| Crystal | Symmetry | Case | Functional | Calculated widest gap near the Fermi level [eV] | Calculated gap between filled and empty levels [eV] | measured |
|---|---|---|---|---|---|---|
| Cd4S2SeTe | R3m, no. 160 | neutral Te vacancy, 32-site supercell | TASK | 1.638 | 1.638 | - |
| AlN | - | - | HSE06@PBE | 5.617 | 5.617 | band gap 6.2 eV (2H, 300 K) |
| Hg3Zn3Se3Te2S | P31m | - | HSE06 | 0.953 | 0.953 | - |
| MgZnO2 | Cm, no. 8 | - | HSE06 | 3.789 | 3.789 | MgZnO2 (alloy, P63mc): band gap 4.5 eV (film) |
| SnSb2Te4 | - | Cu substituting for Sn in a sheet, 1 in 4 | PBEsol | 0.515 | 0.000 | - |
| InGa3Al2N6 | P3m1, no. 156 | - | rSCAN | 1.245 | 1.245 | - |
| SnSi5N8 | Pm | O substituting for N (site 4 of 8), 4.17% O | PBEsol | 1.617 | 0.017 | - |
| Sn4S7Se | R3m, no. 160 | - | HSE06@PBE | 1.672 | 1.672 | - |
| Rb2Li2SeS | P21/m | neutral S vacancy, 24-atom cell | HSE06@PBE | 2.267 | 1.325 | - |
| Li16Nb2N8O | R-3, no. 148 | - | HSE06@PBE | 4.586 | 4.586 | - |
| SrHBr | P4/nmm, no. 129 | Cl substitutional on Br, substituted fraction x = 1/16 | HSE06+D3(BJ) | 4.828 | 4.828 | - |
| B6P5N | Cm, no. 8 | neutral B vacancy (site 2 of 4), 36-site supercell | LDA | 0.661 | 0.000 | - |
| SnGeO4 | Cmmm | neutral Li interstitial, 24-atom cell | r2SCAN | 1.970 | 0.000 | - |
| Sn4S5Se3 | R3m, no. 160 | neutral Se-on-S antisite (site 3 of 3), 24-site supercell | PBE0@PBE | 2.052 | 2.052 | undoped SnS1.25Se0.75 (alloy, P-3m1): optical gap 1.71 eV (300 K, piezoreflectance) |
| stishovite (SiO2) | P42/mnm | neutral O interstitial, 24-atom cell | PBEsol | 5.247 | 5.247 | undoped SiO2 (P42/mnm): optical gap 8.75 eV (single crystal, 290 K, optical absorption threshold) |
| Hf2ZrS4Te2 | - | two-dimensional structure | HSE06@PBE | 1.380 | 1.380 | - |